{"formula": "titanium cobalt indium nitride (TiCo2InN)", "sg": "P4/mmm", "xc": "GGA-PBE", "N(E) within ~0.4 eV of EF [states/eV per atom]": 0.764, "spin polarization near the Fermi level [%]": -20.75, "maximum atom-resolved spin moment [Bohr magnetons]": 1.139}
{"formula": "layered LiCoO2", "case": "Cr_{Co}, under +2% of biaxial strain in the (0001) plane, 1 in 13", "xc": "GGA-PBE", "lattice constant a [Å]": 2.905, "lattice parameter c [Å]": 13.93, "average nearest-neighbor distance at the 6-coordinate dopant site [Å]": 1.996, "volume change per atom [%]": 0.458}
{"formula": "zirconium titanium oxide (ZrTiO4)", "sg": "Pmma", "case": "(100)-oriented surface, 7.8 Å film", "xc": "LDA+U", "ionization potential [eV]": 6.85}
{"formula": "scandium indium aluminum nitride (ScInAl4N6)", "sg": "Cm", "xc": "GGA-PBE", "mean clamped-ion dielectric constant": 5.468}
{"formula": "spinel CdAl2O4", "case": "V_{Al}^0, 28-atom cell", "xc": "DFT-LDA", "total magnetic moment per cell [Bohr magnetons]": 3, "maximum atom-resolved spin moment [Bohr magnetons]": 0.263}
{"formula": "hexagonal ZnTe", "sg": "P6_3mc", "case": "(10-10)-oriented surface, 11.3 Å film", "experimental value": "ZnTe (F-43m): surface energy 0.56 J/m² ((110) face, fracture energy, fracture experiments)", "xc": "RPBE+D3", "remark": "doubtful: it includes the strain energy of another functional's geometry", "surface energy σ [J/m²]": 0.32}
{"formula": "Ca4SiGe", "sg": "P4/mmm", "case": "(101)-oriented surface, 12.3 Å film", "xc": "PBE0@PBE", "calculated band-gap energy [eV]": 1.85}
{"formula": "ZrAsBr", "sg": "P3m1", "xc": "PBE+D3(BJ)", "lattice constant a [Å]": 3.769, "lattice parameter c [Å]": 6.195, "ρ_calc [g/cm³]": 5.362, "average nearest-neighbor distance [Å]": 2.686, "average layer-to-layer distance [Å]": 6.195}
{"formula": "WMoS2Te2", "sg": "Cm", "case": "free-standing 2D crystal, 1 layer", "xc": "vdW-DF-C09", "directionally averaged hole effective mass (harmonic mean) [m0]": 5.259}
{"formula": "NaCl-type InP", "experimental value": "InP (F-43m): volume 25.03 Å³/atom (diffraction)", "xc": "r²SCAN", "average volume per atom [Å^3/atom]": 20.7}
{"formula": "GeBi2Te4", "sg": "R3m", "case": "Sn_{Bi} (site 1 of 2), under -1.5% of biaxial strain in the (0001) plane (on the ordered crystal's own axes), 1 in 8", "xc": "DFT-LDA", "calculated E_LUMO − E_HOMO [eV]": 0.000}
{"formula": "BiSb3Se4Te2", "case": "free-standing 2D crystal", "xc": "r²SCAN", "ionization potential [eV]": 5.82}
{"formula": "cubic PbTiO3", "sg": "Pm-3m", "experimental value": "PbTiO3 (P4mm): volume 12.66 Å³/atom (90 K, diffraction)", "xc": "GGA-PBE", "average volume per atom [Å^3/atom]": 12.5}
{"formula": "Mg3ZnO4", "sg": "Pm-3m", "xc": "GGA-PBE", "maximum zone-centre phonon frequency ω_max of the modelled cell [1/cm]": 505.6, "ΔH_mix relative to MgO (Fm-3m) and ZnO (Fm-3m) [meV atom⁻¹]": -3.771}
{"formula": "beta-Ga2O3", "case": "N_{O} (site 3 of 3), 16.7% N", "experimental value": "undoped Ga2O3 (beta, monoclinic, C2/m): band gap 4.6 eV (powder, 300 K, diffuse reflectance)", "xc": "GGA-PBEsol", "calculated max. energy gap near EF [eV]": 1.010, "calculated E_LUMO − E_HOMO [eV]": 0.117}
{"formula": "Cs2PbSnI5Br", "sg": "Pmmm", "xc": "HSE03", "calculated band-gap energy [eV]": 0.94}
{"formula": "ilmenite CdSnO3", "sg": "R-3", "case": "neutral Sn vacancy, 40-atom cell, from the pure elements", "xc": "SevenNet-l3i5 (machine-learned potential)", "E_f [eV]": 10.03}
{"formula": "BN", "sg": "P-6m2", "case": "neutral B vacancy (site 2 of 2), 36-atom cell, B-rich", "xc": "MACE-MPA-0 (machine-learned potential)", "remark": "doubtful: it includes the strain energy of another functional's geometry", "E_f [eV]": 7.03}
{"formula": "15R-ZnS", "sg": "R3m", "case": "P_{S} (site 4 of 5), 1 in 20", "xc": "r2SCAN+rVV10", "remark": "doubtful: it includes the strain energy of another functional's geometry", "energy of substitution [eV]": 2.68}
{"formula": "gallium aluminum oxide (Ga3AlO6)", "sg": "Cm", "xc": "GGA-PBE", "lattice constant a [Å]": 12.30, "unit cell dimension b [Å]": 3.037, "lattice parameter c [Å]": 5.834}
{"formula": "rhombohedral Sb", "sg": "R-3m", "xc": "AM05", "remark": "doubtful", "N(E) within ~0.4 eV of EF [states/eV per atom]": 0.145}
{"formula": "antiperovskite Ni3CdC", "sg": "Pm-3m", "case": "Ga substituting for Cd, 1 in 8", "xc": "GGA-PBEsol", "remark": "doubtful", "N(E) within ~0.4 eV of EF [states/eV per atom]": 0.608}
{"formula": "sodium zinc oxide (Na2Zn2O3)", "sg": "P2_1/c", "case": "V_{O}^0 (3-fold site), 28-atom cell, from the pure elements", "xc": "PBEsol+D3(BJ)", "remark": "doubtful: it includes the strain energy of another functional's geometry", "E_f [eV]": 4.11}
{"formula": "fluorite-type BaCl2", "case": "Ca_{Ba}, 1 in 8", "xc": "HSE06@PBE", "calculated max. energy gap near EF [eV]": 6.394, "calculated E_LUMO − E_HOMO [eV]": 6.394}